Calculated properties

crystal, space group, functional, result, lab value
LaCrSeO6, P-31c, r2SCAN+U shifted to the HSE06 gap, n_⊥c (λ = 589 nm) 2.05; refractive index at 589 nm for light polarized along c 1.97, -
Co2Sc3Sn4, C2/m, DFT-r2SCAN, E_form -0.42 eV per atom, -
Au2Ga3Sr, C2/m, DFT-r2SCAN, calculated band gap E_g 0.00 eV, -
Ni3Pd3S8, R-3m, DFT-r2SCAN, compression modulus 115 GPa, -
CrRh9V2, P4/mmm, DFT-r2SCAN, DOS at the Fermi level 0.80 per eV per atom, -
Al6Cu3Ni, P3m1, DFT-r2SCAN, compression modulus 125 GPa, -
Ni2Zn, C2/m, DFT-r2SCAN, Zn-site V_zz -1.69 ×10²¹ V/m²; asymmetry parameter η of the Zn EFG tensor 0.99; magnitude of e²qQ/h at the Zn site 4.98 MHz; highest zero-field quadrupole resonance frequency of the Zn nuclei 1.32 MHz, -
cubic BiNa3, -, DFT-HSE06, calculated band gap E_g 0.18 eV, "BiNa3 (6-layer polytype, P63/mmc): band gap 0.07 eV (film, 4 layers, 4.5 K, scanning tunnelling spectroscopy)"
ScIn(AsO4)2, I-4m2, DFT-r2SCAN, Sc-site V_zz 0.78 ×10²¹ V/m²; asymmetry parameter η of the Sc EFG tensor 0.00; magnitude of e²qQ/h at the Sc site 4.16 MHz; highest zero-field quadrupole resonance frequency of the Sc nuclei 0.892 MHz; In-site V_zz 2.45 ×10²¹ V/m²; asymmetry parameter η of the In EFG tensor 0.00, -
C3Cu3Mn2Sc4, C2/c, DFT-r2SCAN, Mn-site V_zz 4.08 ×10²¹ V/m²; asymmetry parameter η of the Mn EFG tensor 0.47; magnitude of e²qQ/h at the Mn site 32.6 MHz; highest zero-field quadrupole resonance frequency of the Mn nuclei 9.40 MHz, -
As2K2V, Ibam, r2SCAN+rVV10, splitting between the top valence band and the next same-spin band 0.10 eV, -
HoCo2Ge2, I4/mmm, DFT-r2SCAN, L* 71; CIE a* 3; CIE 1976 b* coordinate -1; C*_ab 3, -
GeNi3S2Se2, C2, DFT-r2SCAN, Ni–S nearest-neighbor distance 2.19 angstrom; Ge–S nearest-neighbor distance 2.29 angstrom; Ni–Se nearest-neighbor distance 2.37 angstrom, -
Cu2MgS4Sb, I-42m, DFT-r2SCAN, S-site V_zz 10.5 ×10²¹ V/m²; asymmetry parameter η of the S EFG tensor 0.27; magnitude of e²qQ/h at the S site 17.6 MHz; highest zero-field quadrupole resonance frequency of the S nuclei 8.88 MHz, -
C7H3ClN4, P21/c, r2SCAN+rVV10, E_form 0.17 eV per atom, -
BiCaPSr2, P4/mmm, r2SCAN + SOC, r2SCAN band gap with spin-orbit coupling 0.00 eV, -